Within r2SCAN+rVV10, Cu27Se20 in R3m is found to have a net magnetization of 0.00 μ_B/atom. ZnAl2GeN4 in I-42m was studied in r2SCAN+rVV10, where its net magnetization equals 0.00 μ_B/atom. Within r2SCAN+rVV10, P (elemental phosphorus) in C2/m is found to have a net magnetization of 0.00 μ_B/atom. Within r2SCAN, MoOsBe in Pnma is found to have a net magnetization of 0.00 μ_B/atom. Within HSE06, BiZnVO5 in P21/c is found to have a net magnetization of 0.00 μ_B/atom. spinel MnSc2Se4 was studied in r2SCAN, where its net magnetization equals 0.00 μ_B/atom. Experiment gives MnSc2Se4 (Fd-3m) a saturation moment per atom of 0.6786 μB (single crystal, in a saturating field, 0.5 K, pulsed-field magnetization to 23 T). Ti3CO in C2/c was studied in r2SCAN, where its net magnetization equals 0.00 μ_B/atom. Sr4LaO(BO3)3 in Cm was studied in r2SCAN+rVV10, where its net magnetization equals 0.00 μ_B/atom. Within r2SCAN, Y2NiAl4Si2 in I4/mmm is found to have a net magnetization of 0.00 μ_B/atom. AgMgGaSe3 in C2221 was studied in r2SCAN, where its net magnetization equals 0.00 μ_B/atom. Within r2SCAN, TiMn15Ni16 in Fm-3m is found to have a net magnetization of 2.29 μ_B/atom. Ga2AlAsSe3 in Cm was studied in r2SCAN+rVV10, where its net magnetization equals 0.00 μ_B/atom. Within HSE06+D3, RuW7S16 in Amm2 is found to have a net magnetization of 0.00 μ_B/atom. Zr3Si in P4_2/n was studied in r2SCAN+rVV10, where its net magnetization equals 0.00 μ_B/atom. LuWO4 in P2/c was studied in r2SCAN+U+rVV10, where its net magnetization equals 0.00 μ_B/atom. Within r2SCAN, Y6Se2S3 in C2/m is found to have a net magnetization of 0.00 μ_B/atom. Ge2Sb2Se5 in P-3m1 was studied in r2SCAN+rVV10, where its net magnetization equals 0.00 μ_B/atom. SrErAgSe3 in Cmcm was studied in r2SCAN+rVV10 (remark: 4f moments left out), where its net magnetization equals 0.00 μ_B/atom. Within r2SCAN, Ho2Ru3Ga9 in Cmcm (remark: 4f moments left out) is found to have a net magnetization of 0.00 μ_B/atom. ordered KBr0.8Cl0.2 in R-3m was studied in r2SCAN+rVV10, where its net magnetization equals 0.00 μ_B/atom. Within r2SCAN, Y16FeW7O48 in P1 (remark: the magnetic order is undecided) is found to have a net magnetization of 0.06 μ_B/atom. Within r2SCANh, Lu12Sb3PO28 in C2/m is found to have a net magnetization of 0.00 μ_B/atom. In2Ge2O7 (indium digermanate) in Fd-3m was studied in r2SCAN, where its net magnetization equals 0.00 μ_B/atom. CdAl4Sb4S in I-4 was studied in HSE06, where its net magnetization equals 0.00 μ_B/atom. Ba2O(SeO4) in P2_1/c was studied in PBEsol, where its net magnetization equals 0.00 μ_B/atom. Within r2SCAN, BiAlO2 in P6_3/mmc is found to have a net magnetization of 0.00 μ_B/atom. ordered Zr0.5Ti0.5B2 in P6/mmm was studied in r2SCAN+rVV10, where its net magnetization equals 0.00 μ_B/atom. Within r2SCAN+rVV10, NaSnN in P6_3mc is found to have a net magnetization of 0.00 μ_B/atom. Sc5Ti3N8 in R-3m was studied in r2SCAN, where its net magnetization equals 0.00 μ_B/atom. La4Ge2Sb in I-42d was studied in r2SCAN (remark: the magnetic order is undecided), where its net magnetization equals 0.08 μ_B/atom. MgZn2Se2S in Cmc2_1 was studied in r2SCAN+rVV10, where its net magnetization equals 0.00 μ_B/atom. Within r2SCAN, Fe6CoAl in R-3m is found to have a net magnetization of 2.13 μ_B/atom.